DFT results

## Na2HCl in R-3m, (10-10) plane strained biaxially by -1%
DFT-PBE results
remark: without LO-TO splitting
highest-frequency Γ mode without LO–TO splitting: 661 cm⁻¹

## TiIrCoAl in P4mm
DFT-PBE results
heat of formation: -0.71 eV/atom

## ordered CaMg0.5Zn1.5O3 in R3, (0001) plane strained biaxially by -2%
DFT-PBE results
perpendicular strain ε_⊥ along the (0001) normal: 1.941 %

## CdCl2-type cobalt chloride
vdW-DF-cx results
remark: without LO-TO splitting
highest-frequency Γ mode without LO–TO splitting: 276 cm⁻¹

## Ag2HgI4 in I-4, +2.4% biaxial strain in the (001) plane
PBE+D3(BJ) results
calculated min. direct gap: 1.224 eV
experimental value: Ag2HgI4 (I-4): band gap = 2.45 eV (nanostructure, diffuse reflectance)

## PbSb2O6-type calcium metaantimonate in P-31m, (10-10) plane strained biaxially by +1.6%
DFT-PBEsol results
cell length c: 5.100 Å
mass per unit volume: 5.097 g/cm³
average nearest-neighbor distance ⟨d_NN⟩: 2.053 Å
minimum distance from O to its nearest neighbors: 2.008 Å
d_max from O to its first coordination shell: 2.022 Å
perpendicular strain ε_⊥ along the (10-10) normal: -1.061 %
experimental value: unstrained CaSb2O6 (P-31m): a = 5.22, c = 5.01 Å

## TaVO5 in P21/m, external pressure of 20 GPa
DFT-r2SCAN results
volume per atom: 11.8 Å³ per atom
experimental value: TaVO5 (Pnma) at ambient pressure: volume = 16.19 Å³/atom (diffraction)

## Hf2ZrNbO8 in Pmm2, +1.2% uniaxial strain along [001]
DFT-PBEsol results
lattice constant a: 3.551 Å
cell parameter along the b axis: 3.551 Å
cell length c: 10.31 Å
mass per unit volume: 8.543 g/cm³
average nearest-neighbor distance ⟨d_NN⟩: 2.052 Å
minimum distance from Zr to its nearest neighbors: 2.065 Å

## SrTiSn2Si2 in Amm2
DFT-PBEsol results
volume per atom: 22.2 Å³ per atom

## SnSi2 in Cm
DFT-r2SCAN results
heat of formation: 0.15 eV/atom

## Hf2V in P-3m1, at 1 GPa
DFT-PBE results
volume per atom: 19.7 Å³ per atom

## ordered W0.75Mo0.25STe in P3m1, (0001) plane strained biaxially by -2%
rev-vdW-DF2 results
lattice constant a: 3.277 Å
cell length c: 26.74 Å
mass per unit volume: 8.590 g/cm³
average nearest-neighbor distance ⟨d_NN⟩: 2.545 Å
minimum distance from Mo to its nearest neighbors: 2.416 Å
d_max from Mo to its first coordination shell: 2.713 Å

## Ge3Si in Pmn21, -0.75% uniaxial strain along [001]
Tersoff (force field) results
ΔE vs. the undeformed cell: 0.573 meV/atom
axial stress under uniaxial loading (tensile positive): -1.101 GPa

## cadmium chloride, nanosheet
MACE-MPA-0+D3(BJ) (machine-learned potential) results
average two-dimensional elastic modulus E_2D: 22.39 N/m

## ordered Hf0.25Zr0.5Ti0.25Se2 in P2/m, (100) plane strained biaxially by -0.5%
rev-vdW-DF2 results
DOS within ~0.4 eV of E_F: 0.232 states/eV per atom
ΔE vs. the undeformed cell: 0.529 meV/atom
mean in-plane normal stress in the tension-positive convention: -0.612 GPa

## Mg2Cd3HgTe6 in Cm
DFT-PBE results
calculated bandgap: 0.78 eV

## ordered Al0.5Ga0.5As in P-4m2, (001) plane strained biaxially by -0.8%
PET-OMat-S (machine-learned potential) results
volume per atom: 23.5 Å³ per atom

## CsSc3Au2Te6 in C2/m, uniaxially strained by -1.5% along [010]
SevenNet-0 (machine-learned potential) results
volume per atom: 31.2 Å³ per atom

## PtCu4 in R-3m, (0001) plane strained biaxially by +1.5%
SevenNet-l3i5 (machine-learned potential) results
volume per atom: 13.2 Å³ per atom

## NiFe in R-3m
DFT-PBEsol results
lattice constant a: 2.470 Å
cell length c: 12.21 Å
mass per unit volume: 8.847 g/cm³
average nearest-neighbor distance ⟨d_NN⟩: 2.470 Å
experimental value: NiFe (tetrataenite, P4/mmm): density = 8.28 g/cm³

## InScN2 in P3m1
DFT-PBEsol results
mass per unit volume: 5.330 g/cm³
average nearest-neighbor distance ⟨d_NN⟩: 2.108 Å
lattice constant a: 3.561 Å
cell length c: 10.65 Å
average distance from the Sc site to its 4 nearest neighbors: 2.096 Å

## IrAl2 in P4/mmm
DFT-PBE results
volume per atom: 17.3 Å³ per atom

## ordered Sn0.75Ge0.25O in Cm, external pressure of 6 GPa
HSE06@PBE results
calculated bandgap: 1.67 eV

## ordered Ba0.5Sr0.5HfO3 in P4/mmm, uniaxially strained by +1% along [001]
DFT-PBE results
remark: doubtful
hole effective mass (harmonic mean over directions): 1.234 m_e

## ordered Hf0.5Zr0.25Ti0.25N in Cmmm
PET-OMAD-S (machine-learned potential) results
volume per atom: 11.0 Å³ per atom

## MgAg2La in Fm-3m
vdW-DF-C09 results
lowest q = 0 optical phonon frequency ν_opt (minus sign if imaginary): 74.88 cm⁻¹

## YScN2 in C2/m, R-3m order
WC results
remark: doubtful: it includes the strain energy of another functional's geometry
energy relative to the C2/m ordering: -9.770 meV/atom

## La2FeTiO6 in P4/mmm
AM05 results
DOS within ~0.2 eV of E_F: 0.287 states/eV per atom
degree of spin polarisation around E_F: -67.45 %
maximum site-projected spin moment: 3.141 μ_B

## NaSbSeTe, nanosheet
r2SCAN+D3(BJ) results
VBM depth below vacuum: 4.65 eV

## Cu2RhCoAl4 in P4/mmm
RPBE results
magnetic moment: 0.08 μB/atom

## ordered ScGa0.5Al0.5O3 in P-6m2
DFT-PBEsol results
lattice constant a: 3.254 Å
cell length c: 11.61 Å
mass per unit volume: 4.408 g/cm³
average nearest-neighbor distance ⟨d_NN⟩: 1.939 Å
minimum distance from Al to its nearest neighbors: 1.857 Å
d_max from Al to its first coordination shell: 1.879 Å

## hcp Rh in P63/mmc, at 1.5 GPa
DFT-r2SCAN results
volume change: -0.529 %